- Al2AsSb (R3m), +2% biaxial strain in the (11-20) plane: HSE06@PBE calculated band gap Eg 0.69 eV
- NbW₃S₈, nanosheet: GFN1-xTB (tight binding) calculated band gap Eg 0.00 eV
- monoclinic AuGaSSe (Cm), +1% biaxial strain in the (001) plane, other dimensions held: r2SCAN+D3(BJ) calculated band gap Eg 0.00 eV
- cubic RbZnF₃, +1% biaxial strain in the (110) plane: GGA-PBEsol calculated band gap Eg 3.66 eV
- tetragonal Ga₃AsSb₂ (I4̄m2): LAK calculated band gap Eg 0.19 eV
- tetragonal RbH₈AlN₄ (P4/n): HSE06@PBE calculated band gap Eg 4.74 eV
- trigonal GaAl₂P₃ (P3m1): GLLB-SC calculated band gap Eg 2.74 eV
- rhombohedral Li₇TaO₆ (R3), -1.5% uniaxial strain along [0001]: vdW-DF2 calculated band gap Eg 4.52 eV
- rhombohedral ScCuH₂F₂ (R3m): vdW-DF-cx calculated band gap Eg 0.00 eV
- AgBiOTe (P4/nmm), +2.25% shear strain between [100] and [001]: GGA-PBE calculated band gap Eg 0.18 eV
- rutile-type SiO₂: PBE0 calculated band gap Eg 8.32 eV; vs expt.: optical gap = 8.75 eV (single crystal, 290 K, optical absorption threshold)
- TaW2Mo (Pmmm): r²SCAN calculated band gap Eg 0.00 eV
- NiO, nanosheet: LDA (VWN) calculated band gap Eg 0.00 eV
- monoclinic Ge₂Si (C2/m): GGA-PBEsol calculated band gap Eg 0.42 eV
- rhombohedral ordered Mg₀.₇₅Zn₀.₂₅O (R3̄m): PBEsol0 calculated band gap Eg 5.83 eV
- rhombohedral K₄CuP₂ (R3̄m): GGA-PBEsol calculated band gap Eg 0.00 eV